First-principles data

Crystal, Space group, Case, Functional, Remark, Result, observed
HgNa₂Te₂, Ibam, (101) surface, r2SCAN+rVV10, -, electron affinity (semilocal DFT) 4.07 eV; ionization energy (IE) calculated with a semilocal XC functional 4.84 eV, -
YRhO3, Pnma, (110) surface, DFT (r2SCAN), -, γ_surf 2.0 J/m^2, -
FeGaO₄, P2₁/c, (011) surface, DFT (r2SCAN), -, γ_surf 0.9 J/m^2, -
In7Ga24TiN32, P-43m, -, r2SCANh, -, theoretical density 6.31 g/cm3; ΔE vs. competing phases 80 meV atom⁻¹, -
Ge₂Y, Cmcm, (061) surface, DFT (r2SCAN), perhaps lowered by a distortion, γ_surf 0.9 J/m^2, -
Mo₂Ni₆P₃, Pmmn, -, DFT (r2SCAN), -, net magnetization 0.0 μB per atom, -
ordered Hf₀.₅Zr₀.₅N, R3̄m, -, DFT (r2SCAN), -, γ (most stable face and termination) 1.60 J/m^2; electron work function for the energetically most favorable surface orientation and termination 2.10 eV, -
Lu2MoO6, C2/c, "(100) surface, on: anion", DFT (r2SCAN), -, energy of adsorption Ead of H bound to an anion 0.08 eV, -
tetragonal AgGaS₂, -, -, "r2SCAN, without spin-orbit coupling, over all directions", -, electron effective mass 0.19 m_0, -
Ag₅Mg₂Sn, Pbam, -, DFT (r2SCAN), -, E_form -0.1 eV atom⁻¹, -
pyrochlore Y2Hf2O7, Fd-3m, -, DFT (r2SCAN), -, electronic contribution to the dielectric constant from r2SCAN 4.20, -
Zn2SnS4, I-42m, -, DFT (r2SCAN), -, theoretical density 3.98 g/cm3; ΔE vs. competing phases 42 meV atom⁻¹; cohesive energy Ec 3.28 eV atom⁻¹, -
ordered ZnSe₀.₇₅S₀.₂₅, P4̄3m, -, an optimally tuned hybrid with spin-orbit coupling, -, theoretical electronic band gap 3.0 eV, -
HoO₃Rh, Pnma, (121) surface, DFT (r2SCAN), -, γ_surf 1.9 J/m^2, -
Hf2Ti3N4, P-3m1, -, r2SCAN+rVV10, -, incompressibility 247 GPa, -
CInSm₃, Pm3̄m, (110) surface, DFT (r2SCAN), -, γ_surf 1.1 J/m^2, -
Ga₂GeMn₂, C2/m, -, DFT (r2SCAN), -, theoretical density 6.79 g/cm3; ΔE vs. competing phases 96 meV atom⁻¹; cohesive energy Ec 3.29 eV atom⁻¹; N(EF) 0.34 per eV per atom, -
KLaTe₂, R3̄m, -, HSE06+D3, -, net magnetization 0.0 μB per atom, -
YPd4Si2, P42/mnm, (100) surface, DFT (r2SCAN), -, γ_surf 1.7 J/m^2, -
F₆GeNi, R3̄, -, DFT (r2SCAN), -, elastic shear modulus 41 GPa; E-modulus 93 GPa, -
3R-MoSe2, R3m, N on Se's site, "r2SCAN+rVV10, against HSE06's band edges", -, EA − EV 0.26 eV; deepest defect level measured from the nearest band edge 0.26 eV, -
B2 CdNd, -, (210) surface, DFT (r2SCAN), -, electron work function 3.2 eV, -
OSb₂Se₂, C2/m, -, r2SCAN+rVV10, -, theoretical density 5.80 g/cm3; ΔE vs. competing phases 6 meV atom⁻¹; cohesive energy Ec 3.44 eV atom⁻¹, -
MgSe2O5, Pbcn, -, hybrid DFT (HSE06), -, theoretical minimum direct energy gap 4.40 eV; theoretical SOC-corrected band gap 4.39 eV, -
η-Mn₃N₂, I4/mmm, -, DFT (r2SCAN), -, E_form -0.6 eV atom⁻¹, "formation enthalpy = -194 kJ/mol, or -0.403 eV per atom (give or take 0.016, for the composition Mn₃N₁.₉₅, by oxide melt solution calorimetry)"
Ag₆CaGa₂, P4/mmm, (100) surface, DFT (r2SCAN), -, γ_surf 1.0 J/m^2, -
AlCuMg₃₀O₃₂, P4/mmm, -, DFT (r2SCAN), -, theoretical density 3.72 g/cm3; ΔE vs. competing phases 25 meV atom⁻¹; cohesive energy Ec 5.24 eV atom⁻¹, -
O₄Sb₂Zn, P4₂/mbc, -, DFT (r2SCAN), -, theoretical density 5.68 g/cm3; ΔE vs. competing phases -9 meV atom⁻¹; cohesive energy Ec 4.01 eV atom⁻¹, -
CoPd₈, I4/mmm, (411) surface, DFT (r2SCAN), -, electron work function 4.9 eV, -
Lu2IrAg, Fm-3m, (110) surface, RPBE, -, DFT (RPBE) adsorption energy for O* -1.902 eV, -
S₃Sc₂, Fddd, Pd at the Sc position, "the study of a defect (r2SCAN, against HSE06's band edges)", -, defect formation energy at mid-gap under the most favorable growth conditions 1.10 eV, -
BrH₂Se₂Y, P2₁/m, (101) surface, DFT (r2SCAN), -, γ_surf 0.1 J/m^2, -